Simulation summary

Ra$_{2}$ThP$_{2}$ (R-3m, rhombohedral); r2SCAN+rVV10; mean atomic volume: 38.3 A^3/atom
LiLu$_{5}$Ti$_{2}$O$_{12}$ (Cc, monoclinic); r2SCANh; mean atomic volume: 11.4 A^3/atom
AlMoF$_{6}$ (Fm-3m, cubic); r²SCAN; mean atomic volume: 14.2 A^3/atom
hexagonal TmAgTe₂ (No. 186); r2SCAN+rVV10; mean atomic volume: 30.8 A^3/atom
Ta$_{2}$AlB$_{6}$ (P6/mmm, hexagonal); PBE; mean atomic volume: 9.1 A^3/atom
CaHgO$_{2}$ (R-3m, rhombohedral); PBE; mean atomic volume: 17.9 A^3/atom
Ba$_{2}$MnCrO$_{6}$ (R-3m, rhombohedral); r²SCAN; mean atomic volume: 12.7 A^3/atom
tetragonal antiperovskite lithium hydroxide chloride; r2SCAN+D4; mean atomic volume: 11.3 A^3/atom
Bi$_{2}$TeSe$_{2}$ (P-3m1, trigonal); r2SCAN+rVV10; mean atomic volume: 31.6 A^3/atom; vs measured: Bi2TeSe2 (R-3m): volume 29.43 Å³/atom (diffraction)
Dy$_{4}$N$_{2}$Se$_{3}$ (C2/m, monoclinic); r²SCAN; mean atomic volume: 22.8 A^3/atom
Lu3CuSiS7 (P63); r2SCANh; mean atomic volume: 22.8 A^3/atom
Li$_{3}$ZnH$_{5}$ (I4/mcm, tetragonal); PBE; mean atomic volume: 9.1 A^3/atom